Calculated properties

As measured, WN (P-6m2) has a volume of 10.23 Å³/atom (diffraction).
Task: estimate the DFT (PBE) result for WN (P6₃/mmc).
Answer: atomic volume 10.3 Å³/atom